DFT results

Compound & Symmetry & Case & experiment & Method & Remark & Volume per atom [Å³/atom] \\
\hline
Ti$_{2}$ZrTaW$_{4}$Si$_{4}$ & Amm2 & - & - & DFT (r2SCAN) & - & 15.2 \\
In5MnPt6 & Immm & - & - & DFT (r2SCAN) & - & 17.3 \\
In$_{6}$P$_{3}$AsSb$_{2}$ & P3m1 & under uniaxial strain of -1% in the [0001] direction & - & OFR2 & - & 28.6 \\
CdMnOS & P4/nmm & - & - & DFT-PBEsol & not the ground state & 16.5 \\
GaSnBi$_{2}$ & Fm-3m & - & - & HSE12s+SOC & - & 28.1 \\
Ta$_{3}$Cr$_{5}$ & P4/mmm & - & - & MACE-MPA-0 (machine-learned potential) & - & 14.2 \\
Se & C2/m & - & Se (P21/c): volume = 29.25 Å³/atom (150 K, diffraction) & rev-vdW-DF2 & - & 22.8 \\
Zr$_{5}$BSn$_{3}$ & P6$_{3}$/mcm & - & - & DFT (r2SCAN) & - & 20.5 \\
MgGeSe3 & Pnma & - & - & SG4 & - & 21.1 \\
ordered Sr$_{3}$Si$_{0.75}$Ge$_{0.25}$O & Pm & under uniaxial strain of -1.5% in the [001] direction & - & DFT (r2SCAN) & - & 25.6 \\
SrCuBi & P4/nmm & - & - & DFT (r2SCAN) & - & 27.2 \\
A15 Mo$_{3}$Ge & Pm-3n & under 4.5 GPa pressure & - & MACE-MPA-0 (machine-learned potential) & - & 15.1 \\
NaPdAu$_{3}$C$_{6}$N$_{6}$ & P312 & - & - & DFT-PBEsol & - & 16.2 \\
CaFeRhP2 & I-4m2 & - & - & DFT (r2SCAN) & - & 15.1 \\
Hf$_{3}$Co$_{3}$Cu$_{4}$ & P3m1 & - & - & PET-OMat-S (machine-learned potential) & - & 14.9 \\
Y$_{3}$Co$_{7}$Ru$_{2}$ & R-3m & - & - & hybrid DFT (HSE06) & - & 16.4 \\
Sr4Te3 & R-3m & -0.8% uniaxial strain along [1-100] & - & hybrid DFT (HSE06) & - & 41.1 \\
ordered Ca$_{2}$Sn$_{0.5}$Ge$_{0.5}$Te$_{3}$ & C2/m & - & - & DFT (r2SCAN) & - & 31.8 \\
SbB$_{4}$N$_{5}$ & I-4 & - & - & PBE0 & - & 7.6 \\
K$_{2}$LiScBr$_{6}$ & I4/m & +1.5% (001) biaxial strain & - & DFT-PBEsol & - & 29.0 \\
NiPdSn2S6 & Cm & - & - & r2SCAN+rVV10 & - & 22.7 \\
Ba$_{2}$Sc$_{2}$O$_{5}$ & P4/mmm & under 20 GPa pressure & - & rigid-ion Morse (force field) & - & 13.9 \\
Fe$_{3}$Ni & P2/m & under uniaxial strain of +2% in the [100] direction & - & MEAM (force field) & - & 11.8 \\
CoCuSn$_{6}$ & R-3 & - & - & SevenNet-0 (machine-learned potential) & - & 23.7 \\